Simulation summary

SnSi9 [R3m]; MACE-MPA-0 (machine-learned potential); Hill-averaged shear modulus GH 39.53 GPa; Young's modulus (Voigt–Reuss–Hill average) 101.7 GPa; elastic tensor component C11 137.9 GPa; elastic tensor component C12 50.55 GPa; elastic tensor component C13 44.72 GPa; elastic tensor component C33 159.6 GPa
CoLiOSe [R3m, No. 160], at a pressure of 6 GPa; PET-OMat-S (machine-learned potential) (remark: without LO-TO splitting); highest phonon wavenumber at q = 0 (without LO–TO splitting) 419 1/cm
ordered W0.5Mo0.5Se1.75Te0.25 [Cm, No. 8]; r2SCAN+rVV10; cell volume per atom 21.3 Å³ per atom
SnMgN2 [P3m1, No. 156]; PET-OMat-S+D3(BJ) (machine-learned potential); lowest optical phonon frequency at Γ (imaginary shown as negative) 127.2 1/cm
In3Al2N5 [R3m]; r2SCAN+SOC (remark: doubtful: it includes the strain energy of another functional's geometry); formation energy from the elements -0.57 eV per atom
hexagonal-diamond Ge [P6_3/mmc, No. 194], (10-10) in-plane biaxial strain of +3.6%; HSE06; computed band-gap energy 0.31 eV
SbVSe4, two-dimensional (2D) nanosheet, uniaxial strain of +1.6% in the sheet plane, transverse to the shortest primitive vector; HSEsol; computed band-gap energy 0.00 eV
TaFeS2Te2 [P-6m2, No. 187]; LDA; magnetic moment 0.17 μB per atom
BiSnCa4 [P4mm, No. 99]; PBE; cell volume per atom 33.7 Å³ per atom
ordered Cd0.8Hg0.2S [Cm, No. 8]; MACE-MPA-0+D3(BJ) (machine-learned potential); lowest optical phonon frequency at Γ (imaginary shown as negative) 27.02 1/cm
SnSi2O6 [C222], at 2.5 GPa; PBE0@PBE; computed direct band gap 5.855 eV
SiC [P3m1, No. 156], (10-10) in-plane biaxial strain of +1.5%; GFN1-xTB (tight binding); cell volume per atom 11.5 Å³ per atom; vs lab value: unstrained SiC (R3m): volume 10.33 Å³/atom (diffraction)
AlPdMg2 [F-43m, No. 216]; vdW-DF; cell volume per atom 17.7 Å³ per atom
AgCo5F12 [Cmmm, No. 65]; r2SCAN; magnetic moment 0.18 μB per atom
γ-WO3, uniaxial strain ε = -0.8% along [001]; PBE; lattice constant c 7.806 Å; vs lab value: WO3 (monoclinic, P21/c): a = 7.297, b = 7.528, c = 7.68 Å (powder, P21/n setting, XRD Rietveld refinement, on the paper's own axes)
Al2InScO6 [R3, No. 146], uniaxial strain ε = -1.5% along [0001]; PBE; E(ε) − E(0) 1.704 meV per atom; tension-positive uniaxial stress -3.222 GPa
SnCdTe2 [R-3m]; PBEsol; D_calc 6.976 g/cm3; mean distance to the closest neighbouring atom 3.046 Å; unit cell dimension a 4.365 Å; lattice constant c 21.05 Å; average distance from the Cd site to its 6 nearest neighbors 3.022 Å
Ni3CoGe4 [R3, No. 146]; MS2 (remark: doubtful: it includes the strain energy of another functional's geometry); formation energy from the elements -0.20 eV per atom
InTi [P4/mmm, No. 123]; PBEsol; unit cell dimension a 2.958 Å; lattice constant c 4.187 Å; D_calc 7.376 g/cm3; mean distance to the closest neighbouring atom 2.958 Å; shortest center-to-vertex distance in the In coordination polyhedron 2.958 Å; longest center-to-vertex distance in the In coordination polyhedron 2.959 Å
MoNbN2 [P-3m1, No. 164]; PBEsol; density of states within about 0.2 eV of the Fermi energy 0.401 states/eV per atom; mean Fermi speed 5.993 10⁵ m/s
MgSnCdO3 [P4mm, No. 99], at a pressure of 6 GPa; PBE+D3(BJ); computed band-gap energy 1.11 eV
YBiO2Te [I4mm, No. 107], uniaxial strain ε = +0.8% along [100]; PBE+D3(BJ); cell volume per atom 19.4 Å³ per atom
SnGaCo4Mn2 [R-3m, No. 166]; LDA; magnetic moment 1.15 μB per atom
Na3BS3 [C2/c], +3% shear strain between [001] and [010]; LDA; E(ε) − E(0) 0.657 meV per atom; shear stress τ 0.379 GPa
ordered MgS0.25Se0.25Te0.5 [P-42m, No. 111], (001) in-plane biaxial strain of +0.5%; LDA; E(ε) − E(0) 0.155 meV per atom; average of the two in-plane principal stresses (tension taken as positive) 0.192 GPa
SnSiO4 [Cmmm]; HSE06; computed direct band gap 3.780 eV
GeZr2O6 [C222, No. 21]; LDA; computed direct band gap 4.519 eV
ordered Hf0.25Ti0.75N [C2/m, No. 12], (001) in-plane biaxial strain of +4.5%; PET-OMat-S (machine-learned potential); cell volume per atom 10.8 Å³ per atom
MgZnO2 [P4/mmm], -4.5% uniaxial strain along [100]; PBEsol; static dielectric constant ε0 16.0
NbW2Mo [P4mm]; PBEsol; directionally averaged resistivity–mean free path product 8.032 10⁻¹⁶ Ω m²; resistivity–mean free path product in the basal plane 7.984 10⁻¹⁶ Ω m²; c-axis resistivity scaling figure of merit (ρ0λ) 8.130 10⁻¹⁶ Ω m²; Hill-averaged Poisson ratio 0.306; polycrystalline P-wave velocity 5.515 km s⁻¹; vt (polycrystal) 2.914 km s⁻¹
CaRb2H4 [I4/mmm, No. 139]; PET-MAD-S 1.6 (machine-learned potential); cell volume per atom 21.2 Å³ per atom; vs lab value: volume 21.57 Å³/atom (diffraction)
ScGe2SbTe5 [P3m1, No. 156]; optB86b-vdW; computed band-gap energy 0.42 eV